DFT results

Crystal, Symmetry, Functional, Atomic volume [Å³ per atom], measured
YMg2Ge, P4/mmm, r2SCAN, 21.7, -
B2 Cs2 Li1 Nd1 O6, "Pbcm, No. 57", r2SCAN, 15.5, "volume 15.47 Å³/atom (296 K, diffraction)"
K2 Mg1 Mo4 O16 Zr1, "C2/m, No. 12", r2SCAN, 17.3, -
Ag1 Bi1 O7 P2, "P2_1/c, No. 14", r2SCAN, 13.4, -
CuCr2(P2O7)2, P21/c, r2SCAN+U, 12.4, -
thallium lead neptunium chloride TlPbNpCl6, "P-31c, No. 163", r2SCAN+rVV10, 33.4, -
As1 Cr1 O6 Zn1, "P4_2nm, No. 102", r2SCAN+U, 9.6, -
silver nickel titanium sulfide AgNiTiS3, "P2_1/m, No. 11", r2SCAN, 18.0, -
TiV3 intermetallic, "P4/nmm, No. 129", r2SCAN, 14.7, -
KCr3Te3, P63/m, r2SCAN, 27.5, -
strontium magnesium silver germanide SrMgAgGe2, "I-4m2, No. 119", r2SCAN, 22.1, -
D019 yttrium trialuminide, -, r2SCAN, 19.6, -